First-principles data

Zn3S2Se [P63mc], at 2 GPa
functional: GW (G0W0@r2SCAN)
computed smallest direct gap: 3.180 eV

Ge2BiSbS6 [Cm]
functional: DFT (PBEsol)
computed band gap: 0.43 eV

MnRh2S4 [Fd-3m]
functional: DFT (PBEsol)
net magnetic moment: 0.00 μB/atom

Ti3VC3 [Cmcm]
functional: GFN1-xTB (tight binding)
lowest optical phonon at the zone centre (negative if imaginary): 178.4 cm⁻¹

Ti4Ru3Cu [Pmmm]
functional: r2SCAN meta-GGA
density of states within about 0.4 eV of the Fermi level: 0.577 states/eV per atom

CIN [P4/nmm]
functional: rVV10
lowest optical phonon at the zone centre (negative if imaginary): 51.11 cm⁻¹

Ni7GaAs2 [I4/mmm], -1% (001) biaxial strain
functional: MACE-MPA-0 (machine-learned potential)
energy relative to the unstrained cell: 0.771 meV/atom
mean in-plane stress, positive in tension: -0.983 GPa

Pd6Cu2B [Fm-3m], +1% (001) biaxial strain
functional: MACE-MPA-0 (machine-learned potential)
energy relative to the unstrained cell: 1.321 meV/atom
mean in-plane stress, positive in tension: 1.442 GPa

ordered Mg0.5Cd0.5Te [P-4m2]
functional: MS0
mean electron effective mass: 0.15 m_e

YSiTe3 [P-31m]
functional: HSE06+D3
computed band gap: 1.53 eV

Ca5B3O9F [Cm]
functional: r2SCAN meta-GGA
volume: 12.7 Å³/atom
measured: volume = 12.59 Å³/atom (diffraction)

ordered NaSe0.5S0.5 [P63mc], -1.6% (10-10) biaxial strain
functional: HSE06 hybrid DFT
remark: doubtful
hole mass (harmonic mean over directions): 0.852 m_e

Mo3Hf2Ta3C8 [P2/m]
functional: r2SCAN meta-GGA
volume: 11.1 Å³/atom

AuCoS2 [P63/mmc]
functional: MACE-MPA-0 (machine-learned potential)
remark: without LO-TO splitting
highest zone-center phonon frequency: 366 cm-1

Ti3Pb [Cmcm]
functional: r2SCAN meta-GGA
density of states within about 0.2 eV of the Fermi level: 0.964 states/eV per atom

Ga2Al3AsSb4 [Cm]
functional: PET-OMat-S (machine-learned potential)
elastic Debye temperature: 277.1 K

Mo2InC [P63/mmc]
functional: AM05
remark: doubtful: it includes the strain energy of another functional's geometry
formation energy: -0.07 eV/atom

Cu2MoSe4 [I-42m], +1.2% shear strain between [100] and [001]
functional: r2SCAN+rVV10
median energy of the optical transitions: 3.434 eV
energy relative to the unstrained cell: 0.134 meV/atom
shear stress: 0.148 GPa

MgCuSSe [R3m]
functional: SevenNet-0 (machine-learned potential)
volume: 22.2 Å³/atom

Li2ZnSiTe4 [I-4]
functional: r2SCAN meta-GGA
volume: 29.3 Å³/atom

TaMoN2 [P-6m2]
functional: r2SCAN+D3(BJ)
formation energy: -0.88 eV/atom

COSe [R3m], at 1 GPa
functional: rev-vdW-DF2
hole mass (harmonic mean over directions): 1.935 m_e

TiIr2 [Pnma]
functional: r2SCAN meta-GGA
formation energy: -0.81 eV/atom

GeBiSbTe4, atomically thin sheet, biaxial in-plane strain ε = +1.2%
functional: SCAN
computed band gap: 0.30 eV